First-principles data

Rb2LiTe3 (Cmcm, No. 63) / PET-OMat-S (machine-learned potential) / atomic volume 44 Å3/atom
Ca3Zr3In2C2 (P-4m2, No. 115) / MACE-MPA-0 (machine-learned potential) / lowest optical phonon frequency at Γ (imaginary shown as negative) -184.0 cm^-1
TiSiN2O (P21), +4.5% biaxial strain in the (001) plane, other dimensions held / PET-OMat-S (machine-learned potential) / E_strain 44.97 meV/atom / average in-plane normal stress (+ tensile, − compressive) 11.15 GPa
Pt3S3Te2Se, two-dimensional structure, strained +2% along both in-plane axes / GGA-PBE / calculated band gap 1.1 eV
Li5PS4Cl2 (Amm2, No. 38), ε_biax = -1% in the (001) plane / r²SCAN / harmonic average of the effective mass of holes over crystal directions 1.371 mₑ / E_strain 0.967 meV/atom / average in-plane normal stress (+ tensile, − compressive) -0.740 GPa
NaGa4 (I4/mmm), -3.6% biaxial strain in the (001) plane, other dimensions held / DFT-LDA / average DOS within approximately ±0.2 eV of the Fermi level 0.190 states/eV per atom
Ni2PtPd (C2/m), -3% biaxial strain in the (001) plane, other dimensions held / WC / average DOS within approximately ±0.2 eV of the Fermi level 1.403 states/eV per atom / average band velocity magnitude at E_F 2.735 10⁵ m/s / near-E_F spin polarization -64.85 % / highest spin magnetic moment among all atomic sites 0.748 μ_B
AuZn3 (Pm-3m, No. 221) / GGA-PBE / density 10.51 g/cm³ / nearest-neighbor distance averaged over all atoms 2.801 angstrom / lattice parameter a 3.961 angstrom / average of the 12 shortest interatomic distances from the Zn site 2.801 angstrom
α-cristobalite SiO2 (P41212), -1% biaxial strain in the (100) plane / GGA-PBEsol / atomic volume 15 Å3/atom; vs expt.: unstrained SiO2 (P41212): volume 14.40 Å³/atom (338 K, diffraction)
Sc4HfGeSi2O14 (Cm) / rSCAN / calculated band gap 4.9 eV
NiV2O6, two-dimensional structure, strained +1.5% along both in-plane axes / PBEsol+U / m_e* 1.12 mₑ
ordered Hf0.5Zr0.5O2 (P-4m2, No. 115), ε_biax = +0.8% in the (110) plane / GGA-PBEsol / atomic volume 11 Å3/atom
ordered GaSe0.5S0.5, two-dimensional structure / HSE06@PBE / calculated band gap 3.2 eV
ordered Si2.5Ge0.5N4 (Pm, No. 6), under biaxial strain of +1.5% in the (001) plane, other dimensions fixed / HSE06@PBE / calculated band gap 5.1 eV
Hf2TiVO8 (Cm, No. 8), ε_[001] = -0.75%, uniaxial / CHGNet 0.3.0+D3(BJ) (machine-learned potential) / E_strain 0.327 meV/atom / uniaxial stress (tension positive) -1.026 GPa
MgCo3O4 (Pm) / GGA-PBEsol / density 4.984 g/cm³ / nearest-neighbor distance averaged over all atoms 1.910 angstrom / lattice parameter a 5.065 angstrom / b-axis length 3.165 angstrom / c 5.511 angstrom / ∠(a, c) of the conventional cell 90.73 deg